| compound | symmetry | case | method | result | experimental value |
|---|---|---|---|---|---|
| trigonal RuNi2Si6 | P-3m1, no. 164 | +1.5% shear strain between [11-20] and [1-100] | AM05 | near-Fermi-level density of states (DOS, window half-width ≈ 0.2 eV) 0.254 states/eV per atom | - |
| Ti5CN4 | I4/m | - | DFT (LDA) | near-Fermi-level density of states (DOS, window half-width ≈ 0.2 eV) 0.364 states/eV per atom | - |
| orthorhombic Zr2V3W4Mo | Cmm2, no. 35 | +2% uniaxial strain along [010] | DFT (r2SCAN) | near-Fermi-level density of states (DOS, window half-width ≈ 0.2 eV) 0.900 states/eV per atom; elastic strain energy 3.962 meV/atom; σ (uniaxial, tension positive) 4.295 GPa | - |
| B2 TiNi | Pm-3m | - | PW91 | near-Fermi-level density of states (DOS, window half-width ≈ 0.2 eV) 1.369 states/eV per atom; average Fermi velocity 3.417 10⁵ m/s | - |
| Sn3Si7 | R3m | -0.75% biaxial strain in the (0001) plane | TPSS | near-Fermi-level density of states (DOS, window half-width ≈ 0.2 eV) 0.058 states/eV per atom | - |
| orthorhombic NbTaRuCo5 | Pmm2, no. 25 | at 2.5 GPa | DFT (PBEsol) | near-Fermi-level density of states (DOS, window half-width ≈ 0.2 eV) 0.990 states/eV per atom | - |
| CoPd | P4/mmm | - | DFT (PBEsol) | near-Fermi-level density of states (DOS, window half-width ≈ 0.2 eV) 1.209 states/eV per atom; average Fermi velocity 3.368 10⁵ m/s; spin polarisation near the Fermi level -75.52 %; largest atomic spin magnetic moment 1.883 μ_B | CoPd (alloy, Fm-3m): ordered moment = 2 μB (for Co, neutron diffuse scattering) |
| orthorhombic SrAg2Hg | Cmcm, no. 63 | +2.4% uniaxial strain along [001] | r2SCAN+SOC | near-Fermi-level density of states (DOS, window half-width ≈ 0.2 eV) 0.409 states/eV per atom | - |